Computed values

PET-MAD-S 1.6 (machine-learned potential) gives In2AlN3 [No. 164] a volume of 11.1 Å³ per atom.

GLLB-SC gives CdCO3 [R-3c] (on the lattice of ZnCO3) a hole mass (harmonic mean over directions) of 1.480 m_e.

PET-OMAD-S (machine-learned potential) predicts that zinc-blende BeSe [F-43m] (at 12 GPa) has a bulk modulus of 123 GPa. In experiments on BeSe (zincblende, F-43m) at ambient pressure, the bulk modulus is 92 GPa.

DFT (PBEsol) predicts that CuGaSe2 [No. 122] (same cell size and shape as CuGaS2) has a mean distance to the nearest neighbour of 2.267 Å and a mean distance from the Se site to its 4 nearest neighbours of 2.282 Å.

revPBE+D3(BJ) predicts that fluorite-type GeO2 has a volume of 9.2 Å³ per atom. When GeO2 (P42/mnm) is measured, the volume is 9.20 Å³/atom (diffraction).

DFT (PBEsol) predicts that LiGaSi [F-43m] (on the lattice of LiAlSi) has a mean distance to the nearest neighbour of 2.555 Å and a mean distance from the Ga site to its 4 nearest neighbours of 2.555 Å.

SevenNet-0 (machine-learned potential) predicts that Zn2SSe [P3m1] (remark: without LO-TO splitting) has a highest zone-center phonon of 261 cm⁻¹.

DFT (PBE) predicts that AuCu3-type YSn3 [No. 221] (remark: doubtful) has a density of states within about 0.2 eV of the Fermi level of 0.507 states/eV per atom.

PW91 predicts that HfMoN [P3m1] has a formation energy of -0.81 eV per atom.

GW (G0W0 from PBE) predicts that 2H-AgCoO2 [P63/mmc] has a computed smallest direct gap of 0.889 eV.

LAK gives ScYN2 [No. 129] (remark: doubtful) an electron effective mass of 0.26 electron masses.

DFT (PBEsol) gives zincblende HgSe [No. 216] a longitudinal speed of sound in a polycrystal of 2.974 km/s, a transverse speed of sound in a polycrystal of 1.344 km/s and an elastic Debye temperature of 146.9 K. Measurements on it find a Debye temperature of 152 K (zinc blende, from elastic constants).

PET-OMAD-S (machine-learned potential) predicts that L12 LuPt3 [Pm-3m] has a bulk modulus of 190 GPa.

DFT (r2SCAN) gives WMoN [No. 160] a formation energy of -0.23 eV per atom.

PET-OMAD-S (machine-learned potential) gives moissanite-6H (SiC) a volume of 10.3 Å³ per atom. Measurements on it find a volume of 10.36 Å³/atom (6-layer polytype, diffraction).

DFT (PBEsol) predicts that AuCu3-type YIn3 [Pm-3m] has a lattice constant a of 4.565 Å, a density of 7.562 g/cm³ and a mean distance to the nearest neighbour of 3.228 Å. As measured, YIn3 (Pm-3m) has a = 4.594 Å (300 K, X-ray diffraction).